DFT results

triclinic NiTe$_2$V$_2$O$_{10}$ (P-1, no. 2), neutral oxygen vacancy (Vac$_{\mathrm{O}}$) (next to 1 Ni and 2 Te), 30-atom cell by r2SCANh → calculated maximum gap around the Fermi energy 1.383 eV, calculated HOMO-LUMO energy gap ΔE$_{HL}$ 1.383 eV, net spin magnetization integrated over the cell 4 μB, maximum local spin moment 1.687 μB
TiTa2Ru6Al3 (P-3m1) by GGA-PBEsol → density of states within about 0.4 eV of the Fermi energy 0.504 states/eV per atom, shear modulus (VRH average) 120.1 GPa, polycrystalline Young's modulus (Hill) 310.2 GPa, elastic constant C$_{11}$ 408.6 GPa, elastic constant C$_{12}$ 169.2 GPa, elastic constant C$_{13}$ 168.2 GPa
monoclinic cobalt metaborate (C2/c, no. 15), gallium on the cobalt site (GaCo), 25% Ga by PBEsol+U (remark: not the ground state) → net spin magnetization integrated over the cell 8 μB, maximum local spin moment 2.538 μB
orthorhombic BaO$_3$ (Aea2, no. 41) by GGA-PBEsol → ε(0) 10
Ca6Pd5Ag (Cmmm), neutral Ca vacancy (next to 2 Ag, 6 Ca and 6 Pd), 36-atom cell by GGA-PBEsol → density of states within about 0.4 eV of the Fermi energy 0.380 states/eV per atom
monoclinic Sn$_2$PbK$_2$Se$_4$ (C2/m, no. 12), (010) slab, 8.3 Å film by MS1 → conduction band minimum below the vacuum level 2.4 eV
monoclinic sodium cyanamide (C2/m, no. 12), (010) slab, 4.9 Å film by HSE → calculated minimum direct band gap 3.760 eV
monoclinic In$_2$Ag$_3$Au$_2$ (C2/m, no. 12), copper on the silver site (CuAg) (next to 5 Ag, 4 Au and 3 In), 1 in 12 by LDA → density of states within about 0.4 eV of the Fermi energy 0.261 states/eV per atom
tetragonal NiCrSrP$_2$ (I-4m2, no. 119), (100) slab, 3.8 Å film by LDA (remark: doubtful: it includes the strain energy of another functional's geometry) → surface energy 1.6 J/m2
orthorhombic GaRh$_5$Y$_6$ (Immm, no. 71), (001) slab, 14.5 Å film by HISS (remark: doubtful: it includes the strain energy of another functional's geometry) → surface energy 1.3 J/m2
orthorhombic ZnNi$_2$La$_2$ (Immm, no. 71), (100) slab, 6.5 Å film by r²SCAN → surface energy 1.0 J/m2
rhombohedral ordered Zr$_{0.4}$Ti$_{0.6}$C (R-3m, no. 166), neutral interstitial oxygen (O$_{\mathrm{i}}$), 40-atom cell by r2SCAN+D3(BJ)-ATM → density of states within about 0.4 eV of the Fermi energy 0.152 states/eV per atom
orthorhombic tellurium(IV) oxide (Ima2, no. 46), (010) slab, 13.1 Å film by HISS → calculated minimum direct band gap 4.401 eV [experiment: bulk TeO2 (alpha-TeO2 (paratellurite), P41212): smallest direct gap = 3.79 eV (powder, diffuse reflectance spectroscopy)]
hexagonal GaFe$_3$Si$_2$ (P6/mmm, no. 191) by PET-OMat-S (machine-learned potential) → volume per atom 13 Å³/atom
monoclinic Al$_6$PAs$_3$Sb$_2$ (Pm, no. 6), neutral arsenic vacancy (VAs) (site 2 of 3), 24-atom cell by GGA-PBEsol (remark: doubtful) → net spin magnetization integrated over the cell 0.261 μB, maximum local spin moment 0.027 μB
monoclinic CrSeI (P2$_1$/m, no. 11) by PBEsol+DMFT → maximum dynamically screened moment of a d shell in the paramagnetic state 3.295 μB, maximum short-time (τ = 0) d-shell moment 3.494 μB
monoclinic ordered Cd$_{0.5}$Zn$_{0.5}$Se$_{0.75}$Te$_{0.25}$ (Pm, no. 6), thallium on the cadmium site (TlCd) (next to 4 Se), 12.5% Tl by r2SCAN+rVV10 → net spin magnetization integrated over the cell 0.926 μB, maximum local spin moment 0.177 μB
rhombohedral Al$_2$ZnBa (R-3m, no. 166), (11-20) slab, 8.6 Å film by r²SCAN → surface energy 0.7 J/m2
tetragonal Pt$_9$V$_2$Ti (P4/mmm, no. 123), zirconium on the vanadium site (Zr$_{\mathrm{V}}$), 1 in 8 by r²SCAN → a-axis length 3.920 Å, cell parameter along the c axis 11.76 Å, average distance from the impurity site to the 12 nearest atoms 2.807 Å, ΔV$_{atom}$/V$_{atom}$ 0.892 %
tetragonal BiCu$_3$S$_4$ (I-42m, no. 121), neutral interstitial hydrogen (H$_{\mathrm{i}}$), 32-atom cell, from the pure elements by AM05 (remark: doubtful: it includes the strain energy of another functional's geometry) → ΔE$_f$ 0.1 eV
CaTlTeI (R3m) by SCAN+rVV10 → volume per atom 37 Å³/atom
hexagonal AlGa$_3$Ag (P6$_3$mc, no. 186), (10-10) slab, 10.2 Å film by HSE → calculated electronic band gap 0.0 eV
orthorhombic Sn$_2$PbS$_2$Se (Cmc2$_1$, no. 36) by HSE → volume per atom 28 Å³/atom
trigonal Al$_2$LaC$_2$ (P-3m1, no. 164), (10-11) slab, 11.0 Å film by GGA-PBEsol → WF 2.5 eV